First-principles data

GGA-PBEsol predicts that Ba15MnHf16O48 [I4mm, no. 107] (remark: the magnetic order is undecided) has a max. atomic moment of 3.96 μB, a J_s of 0.05 T and a FM stabilisation energy against the most favourable competing order of 0.0 meV per magnetic atom.
r²SCAN gives SrP3 [C2/m] a formation enthalpy of -0.78 eV/atom.
RPBE predicts that RuTaO4(010) surface [Cmmm, no. 65] (slab: large) has an E_ads(H) from RPBE of -0.287 eV.
r²SCAN predicts that Ca2AgSn2(31-3) surface [C2/m, no. 12] has a surface energy per unit area of 0.76 J/m².
HSE predicts that HfGe2O6 [Pbcn, no. 60] has a net magnetic moment μ of 0.00 μB per atom.
HSE predicts that Sr6LaCr(BO3)6 [R-3, no. 148] has a V/N of 12.8 Å³/atom.
HSE predicts that CuZnGaS3 [I-42d, no. 122] has a formation enthalpy of -0.81 eV/atom.
r²SCAN gives BaMg6Si2(112) surface [P4/mmm, no. 123] a surface energy per unit area of 0.73 J/m².
r²SCAN predicts that the (10-10) surface of Nb7Ru6B8 [P6/m] has an adsorption energy of intact H2O (r²SCAN) of -1.02 eV.
r²SCAN gives TaMoTe4 [Pmn21, no. 31] a net magnetic moment μ of 0.00 μB per atom.
r²SCAN gives Fe2Co2Al [R-3m, no. 166] a V/N of 11.6 Å³/atom.
r²SCAN predicts that ZrRuSi [P-62m, no. 189] has a V/N of 15.9 Å³/atom. As measured, ZrRuSi (P-62m) has a volume of 15.78 Å³/atom (diffraction).
r²SCAN predicts that Ba2GaGeP [P21/m, no. 11] has a V/N of 32.4 Å³/atom.
NEVPT2 predicts that Cd2ZnTe2Se [Cmc21] has a ligand-field excitation energy to the ⁴T_1(F) state of cobalt(II) of 0.684 eV and a Co²⁺ ⁴A_2 → ⁴T_1(P) transition energy of 2.25 eV.
HSE gives Li2TeCl6 [P-31m, no. 162] a theoretical minimum direct band gap of 3.47 eV.
r2SCAN+U predicts that Gd3CuO6 [Cmc21, no. 36] has a theoretical electronic band gap of 0.63 eV.